Simulation summary

[PET-OMAD-S (machine-learned potential)] Cs4SnGeCl12 in R-3m, rhombohedral: volume = 30.2 Å³ per atom
[r²SCAN] W2MoGe2Si4 in C2/m: volume = 14.0 Å³ per atom
[PET-MAD-S 1.6 (machine-learned potential)] In2MoO6 in P42/mnm, tetragonal: volume = 12.3 Å³ per atom
[GGA-PBEsol] TaW in C2/m, monoclinic: volume = 16.6 Å³ per atom
[revPBE] YRe2SiC in Cmcm: volume = 15.9 Å³ per atom
[LDA] zinc-blende GaAs: volume = 22.2 Å³ per atom; vs observed: volume 22.59 Å³/atom (diffraction)
[SevenNet-0 (machine-learned potential)] Ta3NbO10 in Pm: volume = 18.6 Å³ per atom
[GGA-PBEsol] Pb2SSe in Pmn21: volume = 27.0 Å³ per atom